Formula, Space group, Case, Functional, Remark, Result, observed
VZrS₄, No. 82, -, r²SCAN, -, largest atomic spin magnetic moment 1.005 Bohr magnetons, -
Pt₂Cu₃, No. 139, -, r²SCAN, without LO-TO splitting, highest-frequency Γ mode without LO–TO splitting 241 cm-1, -
Y3PdZn2, P4/mmm, +2.4% uniaxial strain along [001], PET-OMat-S (machine-learned potential), -, average volume per atom 23 Å3/atom, -
paramelaconite (Cu₄O₃), -, -, MACE-MPA-0 (machine-learned potential), -, average volume per atom 12 Å3/atom, volume = 12.09 Å³/atom (diffraction)
HfWCSi, No. 160, -, rSCAN, "doubtful: the average over energy may be far from the value at the Fermi level itself, and can even change the other way", density of states within about 0.2 eV of the Fermi energy 0.254 states/eV per atom, -
ordered Hf₀.₅Zr₀.₅O₂, No. 65, -, DFT-LDA, -, average volume per atom 12 Å3/atom, -
V2MoO8, C2/m, at 4 GPa, HSE, -, computed band gap Eg 0.9 eV, -
SnSeS, No. 156, -, HSE06+D3(BJ), -, computed band gap Eg 1.3 eV, "SnSeS (alloy, P-3m1): band gap = 1.59 eV (nanostructure, diffuse reflectance)"
Cd₄MgHgSe₄Te₂, No. 25, at 1.5 GPa, optB88-vdW, -, computed band gap Eg 0.3 eV, -
NiTa₂Se₆, No. 12, -, optPBE-vdW, -, density of states within about 0.2 eV of the Fermi energy 0.197 states/eV per atom, -
AgNaZnSiTe₄, No. 82, -, PET-MAD-S 1.6 (machine-learned potential), without LO-TO splitting, highest-frequency Γ mode without LO–TO splitting 349 cm-1, -
C14H18Ag2Cl4As2, C2/m, -, optB88-vdW, doubtful: it includes the strain energy of another functional's geometry, formation energy per atom -0.1 eV atom⁻¹, -
Pd₅Al, No. 65, -, MS-B86bl, -, computed band gap Eg 0.0 eV, -
Pt₃Mn₄, No. 146, at 15 GPa, HSE, not the ground state, density of states within about 0.2 eV of the Fermi energy 0.401 states/eV per atom; spin polarisation in the vicinity of the Fermi level -33.31 %; largest atomic spin magnetic moment 4.215 Bohr magnetons, -
Ca₄Zr₃TiO₁₂, No. 123, at 2 GPa, GGA-PBEsol, -, average volume per atom 13 Å3/atom, -
PbB₂S₄, No. 97, -, MACE-MPA-0 (machine-learned potential), -, single-crystal elastic constant C44 24.19 GPa; isotropic Poisson ratio (VRH) 0.262; polycrystalline longitudinal sound velocity 4.321 km s⁻¹; polycrystalline transverse sound velocity 2.452 km s⁻¹; Debye temperature (elastic) 301.1 K, -